Calculated properties

[HSE06] monoclinic indium aluminum selenide In7AlSe20 [Cm]: calculated band gap = 1.72 eV
[r2SCAN+rVV10] stannite-type CuZn2InSe4: elongation of the equilibrium shape = 1.03, flatness of the equilibrium shape = 1, share of the equilibrium shape on its main form of face = 56 %, mean surface energy of the equilibrium shape = 0.58 J/m², formation energy of a 5 nm particle = -0.568 eV per atom, sphericity of the equilibrium shape = 0.924
[r2SCAN] cubic Sc16InGe7Se32 [P-43m]: volume = 25.8 Å³ per atom
[r2SCAN] Sc2SbS [Pnma], (101) surface: work function = 3.70 eV
[r2SCAN] Zr2CuAl [Fm-3m]: formation energy = -0.28 eV per atom
[r2SCAN] cubic CuSi26C27 [F-43m]: formation energy = -0.20 eV per atom
[r2SCAN] Sr2IrO4 [I4/mmm]: bulk modulus = 149 GPa [observed: Sr2IrO4 (I41/acd): bulk modulus = 162 GPa (20 K, synchrotron powder XRD in a diamond anvil cell with helium)]
[G₀W₀@r2SCAN] scheelite-type SrMoO4 [I41/a]: calculated band gap by G0W0 = 6.18 eV
[HSE06] double perovskite Sr2SmBiO6 (remark: 4f moments left out): net magnetic moment = 0.00 μB per atom
[r2SCAN] tetragonal Ta-Nb-Pt compound Ta4Nb3Pt [P4/mmm]: net magnetic moment = 0.00 μB per atom
[PBEsol] (0 2 1)-oriented orthorhombic Nd-Mg-Ni compound NdMg5Ni surface [Cmcm], spin-paired calculation: surface energy = 0.97 J/m²
[r2SCAN+U] tetragonal lithium iron dioxide [P4_12_12], neutral O vacancy (V(O)), μ_O at the O-rich limit: formation energy = 4.22 eV